{"formula": "BiTa7O19", "sg": "P-6c2, #188", "xc": "r2SCANh", "volume [Å³ per atom]": 12.4, "lab value": "volume = 12.43 Å³/atom (diffraction)"}
{"formula": "beta-CrPO4", "case": "temperature: 300, grain: 20", "xc": "r2SCAN+U", "remark": "without scattering by spins", "lattice thermal conductivity in its best direction at 300 K by the Boltzmann equation in r2SCAN+U [W/(m K)]": 40.76, "mean lattice thermal conductivity with one isotope of each element at 300 K by the Boltzmann equation in r2SCAN+U [W/(m K)]": 33.67, "lattice thermal conductivity along a at 300 K by the Boltzmann equation in r2SCAN+U [W/(m K)]": 40.76, "lattice thermal conductivity along b at 300 K by the Boltzmann equation in r2SCAN+U [W/(m K)]": 29.50, "lattice thermal conductivity along c at 300 K by the Boltzmann equation in r2SCAN+U [W/(m K)]": 30.00}
{"formula": "CrVO2(OH)2", "sg": "Pmn2_1, #31", "xc": "r2SCAN+rVV10", "shear modulus [GPa]": 79, "Young's modulus [GPa]": 199}
{"formula": "ScTiGaAl5", "sg": "P4/mmm, #123", "case": "spin-orbit: if heavy", "xc": "r²SCAN", "phonon-limited resistivity at 300 K along the best direction in r2SCAN, with any correction for spin-orbit coupling [μΩ cm]": 11.62, "ratio of the highest to the lowest resistivity by direction in r2SCAN, with any correction for spin-orbit coupling": 1.09, "phonon-limited resistivity at 77 K by Ziman's formula [μΩ cm]": 1.11, "rise of the phonon-limited resistivity with temperature at 300 K in r2SCAN, with any correction for spin-orbit coupling [% per K]": 0.400, "Drude lifetime of the electrons at 300 K in r2SCAN, with any correction for spin-orbit coupling [fs]": 14.8, "plasma energy in r2SCAN, with any correction for spin-orbit coupling [eV]": 5.18}
{"formula": "TiBe2C2", "sg": "P-3m1, #164", "xc": "r²SCAN", "magnetic moment [μB per atom]": 0.00}
{"formula": "BaCu2SiTe4", "sg": "Cc", "case": "temperature: 300", "xc": "Boltzmann equation in r2SCAN+rVV10", "mean lattice thermal conductivity at 300 K by the Boltzmann equation in r2SCAN [W/(m K)]": 0.82, "lattice thermal conductivity in its worst direction at 300 K by the Boltzmann equation in r2SCAN [W/(m K)]": 0.65, "ratio of the best direction's lattice thermal conductivity to the worst's at 300 K by the Boltzmann equation in r2SCAN": 1.40, "mean width of the phonons, as a share of their frequency, at 300 K by the Boltzmann equation in r2SCAN [%]": 7.01, "share of the lattice thermal conductivity that is tunnelling between modes at 300 K by the Boltzmann equation in r2SCAN [%]": 18.81}
{"formula": "BeGeN2", "sg": "P4_12_12, #92", "xc": "r²SCAN", "formation energy [eV per atom]": -0.72}
{"formula": "ordered CsIn0.5Ga0.5Te2", "sg": "Cc, #9", "xc": "r2SCAN+rVV10", "volume [Å³ per atom]": 40.9}
{"formula": "VO2", "sg": "P4/nmm, #129", "xc": "r2SCAN+D4", "shear modulus [GPa]": 57, "Young's modulus [GPa]": 147}
{"formula": "BaNd2PtO5", "sg": "P4/mbm", "case": "temperature: 300", "xc": "Boltzmann equation in PET-OMat, on a structure that the potential relaxed and DFT didn't", "share of the lattice thermal conductivity that is tunnelling between modes at 300 K by the Boltzmann equation in a learned potential [%]": 19.20, "share of the heat-carrying phonons' scattering that is by four-phonon collisions at 300 K by the Boltzmann equation in a learned potential [%]": 12.1, "free path beyond which half of the heat is carried at 300 K by the Boltzmann equation in a learned potential [nm]": 5.5, "lattice thermal conductivity along a at 300 K by the Boltzmann equation in a learned potential [W/(m K)]": 2.09, "lattice thermal conductivity along b at 300 K by the Boltzmann equation in a learned potential [W/(m K)]": 2.09, "lattice thermal conductivity along c at 300 K by the Boltzmann equation in a learned potential [W/(m K)]": 2.64}
{"formula": "ScZrH6", "sg": "Pm-3, #200", "case": "spin-orbit: if heavy", "xc": "isotropic Eliashberg theory in r2SCAN", "superconducting temperature by isotropic Eliashberg theory [K]": 10.6}
{"formula": "WPt3", "sg": "P6_3/mmc, #194", "xc": "r²SCAN", "formation energy [eV per atom]": -0.22}
{"formula": "Mg2PbBi2", "sg": "P-3m1, #164", "case": "temperature: 300", "xc": "Boltzmann equation in r2SCAN+rVV10", "mean lattice thermal conductivity in r2SCAN with dispersion forces at 300 K [W/(m K)]": 0.80, "lattice thermal conductivity in its worst direction at 300 K by the Boltzmann equation in r2SCAN [W/(m K)]": 0.80, "ratio of the best direction's lattice thermal conductivity to the worst's at 300 K by the Boltzmann equation in r2SCAN": 1.01, "mean width of the phonons, as a share of their frequency, at 300 K by the Boltzmann equation in r2SCAN [%]": 3.00, "share of the lattice thermal conductivity that is tunnelling between modes at 300 K by the Boltzmann equation in r2SCAN [%]": 9.00}
{"formula": "V2C", "sg": "P-3m1, #164", "xc": "r²SCAN", "density [g/cm³]": 5.86, "energy above competing phases [meV/atom]": 12, "cohesive energy [eV/atom]": 6.21, "states at Fermi level [per eV per atom]": 0.35, "lab value": "density = 5.75 g/cm³ (Mo2C type, x-ray)"}
{"formula": "Sr4CdSi7", "sg": "C2, #5", "xc": "anisotropic Eliashberg theory in r2SCAN", "superconducting temperature by anisotropic Eliashberg theory in r2SCAN, with any correction for spin-orbit coupling [K]": 0.7}
{"formula": "GaSbSeS2", "sg": "Cmc2_1, #36", "xc": "optB88-vdW", "volume [Å³ per atom]": 26.1}